Computed values

We ran r2SCAN+D3 on Cu3Au-type PdAu3 and found that its unit cell dimension a is 4.042 Å. In experiments on BaO (Fm-3m), the zone-centre TO phonon is 132 cm⁻¹ (cubic). We ran DFT-PBE on rock-salt BaO in Fm-3m and found that its ωTO(Γ) is 71.2 1/cm. When CdO (Fm-3m) is measured, a = 4.695 Å (cubic). When CdO in Fm-3m is calculated with revTPSS, the unit cell dimension a is 4.710 Å. When Cr2GaC in P63/mmc is calculated with DFT-PBEsol, the isotropic shear modulus is 129 GPa, the tensile modulus (isotropic) is 317 GPa, the polycrystalline Poisson's ratio ν is 0.227, the stiffness matrix element C11 is 343 GPa, the stiffness matrix element C12 is 81.0 GPa and the stiffness matrix element C13 is 135 GPa. We ran RPBE on BaV6O11 in P63/mmc and found that its enthalpy of formation is -2.26 eV/atom. In the lab, RbBH4 (face-centred cubic, Fm-3m) shows a formation enthalpy of -59 kcal/mol (298 K). We ran r2SCAN+rVV10 on cubic RbBH4 in F-43m and found that its enthalpy of formation is -0.46 eV/atom. When ferberite (FeWO4) in P2/c is calculated with r2SCAN+U (remark: in its own antiferromagnetic order), the magnetization M is 0.00 μB/atom. In the lab, KOH (P21/m) shows a cohesive energy of 980.82 kJ/mol (enthalpy of atomisation at 298.15 K). We ran DFT-r2SCAN on KOH in P21/c and found that its atomization energy per atom is 3.45 eV/atom. In experiments on InPS4 (I-4), the band gap is 3.44 eV. When InPS4 in I-4 is calculated with HSE06+D3, the computed band-gap energy is 3.54 eV. We ran PBE+D3 on rhombohedral PrAlO3 and found that its ion-clamped dielectric constant is 4.62. When CsCu2I3 in Cmcm is calculated with PBE0, the enthalpy of formation is -0.84 eV/atom. Experiment gives HgF2 (Fm-3m) a volume of 14.17 Å³/atom (diffraction). When HgF2 in Fm-3m is calculated with AM05, the atomic volume is 14.3 A^3/atom. When hexagonal MnPtGa is calculated with HSEsol, the enthalpy of formation is -0.76 eV/atom. As measured, TlGaTe2 (I4/mcm) has a Debye temperature of 155 K (TlSe type). When TlGaTe2 in I4/mcm is calculated with vdW-DF-cx, the longitudinal sound velocity is 2.67 km/s, the S-wave velocity VS is 1.54 km/s and the TD is 163 K. We ran B3LYP on Td-WTe2 (remark: it relaxed far from the starting structure) and found that its spin magnetic moment of W is 0.00 μ_B. When NbS2Cl2 in C2/m is calculated with DFT-r2SCAN, the computed min. direct gap is 1.73 eV. In the lab, Zr3N4 (I-43d) shows a volume of 10.94 Å³/atom (diffraction). When c-Zr3N4 in I-43d is calculated with rev-vdW-DF2, the atomic volume is 11.0 A^3/atom. In experiments on CsH (Fm-3m), the volume is 32.40 Å³/atom (diffraction). When B1 CsH is calculated with vdW-DF-cx, the atomic volume is 31.1 A^3/atom. When Tl2CdSnSe4 in I-42m is calculated with rVV10, the enthalpy of formation is -0.44 eV/atom. Experiment gives Nd3Ni13B2 (P6/mmm) a Debye temperature of 285.9 K (from data over 0.3-300 K). When Nd3Ni13B2 in P6/mmm is calculated with revPBE, the longitudinal sound velocity is 5.23 km/s, the S-wave velocity VS is 2.83 km/s and the TD is 393 K. As measured, Na2SrGeS4 (R3c) has a band gap of 3.8 eV (powder, optical absorption edge). We ran vdW-DF2 on Na2SrGeS4 in R3c and found that its computed min. direct gap is 2.12 eV. Experimentally, LaRu4P12 (Im-3) has a = 8.056 Å (filled skutterudite, Sn flux grown). We ran revPBE on LaRu4P12 in Im-3 and found that its unit cell dimension a is 8.137 Å. When γ-Ni31Si12 is calculated with PBE+D3, the magnetization M is 0.00 μB/atom. When rock-salt InTe is calculated with BEEF-vdW (remark: the same as its TO mode, since it is a metal in this method), the LO phonon frequency at Γ is 68.9 1/cm.